Simulation summary

KAg2FeV2O8 (space group P-3) / PBEsol (remark: not the ground state) / largest spin moment on one atom: 3.827 μB [experimental value: ordered moment = 3 μB (for Fe, 1.5 K, neutron powder diffraction)]
K2MnI5 (space group I4mm), (100) surface plane, thickness t = 8.3 Å / r²SCAN / largest spin moment on one atom: 4.119 μB
MnSnIn4S8 (space group R3m) / HSE12 (remark: not the ground state) / largest spin moment on one atom: 4.053 μB
MnTi2S4 (space group C2/m) / HSE06 (remark: doubtful) / largest spin moment on one atom: 4.382 μB
CrSnO4 (space group I-4m2), (100) surface, 5.7 Å film / r²SCAN / largest spin moment on one atom: 2.013 μB / density of states within about 0.2 eV of the Fermi level: 0.249 states/eV per atom / spin polarisation near the Fermi level: 100 %
MnNiS4 (space group C2/m), sheet, 1 layer / r2SCAN+rVV10 / largest spin moment on one atom: 3.021 μB
Mg2Fe3P (space group R-3m) / HSEsol (remark: not the ground state) / largest spin moment on one atom: 2.746 μB
FePd2O6, two-dimensional (2D) nanosheet / HSE06 (remark: doubtful: the run may have ended in a false, metastable or unconverged electronic or spin state) / largest spin moment on one atom: 2.164 μB
Mg2GeO4 (space group Fd-3m), C substituting for O, 1 in 32 / r²SCAN (remark: doubtful: two programs disagree under PBEsol) / largest spin moment on one atom: 1.095 μB
HfMnO4 (space group P2/c) / HISS (remark: not the ground state) / largest spin moment on one atom: 2.719 μB
Fe2Nb2O7 (space group C2/m), (110) surface, 10.0 Å film / r2SCAN+rVV10 / largest spin moment on one atom: 3.521 μB
Th3P4-type U3Sb4 / TM / largest spin moment on one atom: 2.059 μB [experimental value: ordered moment = 1.72 μB (Th3P4 type, for U, U1-4 sites, net moment along [001])]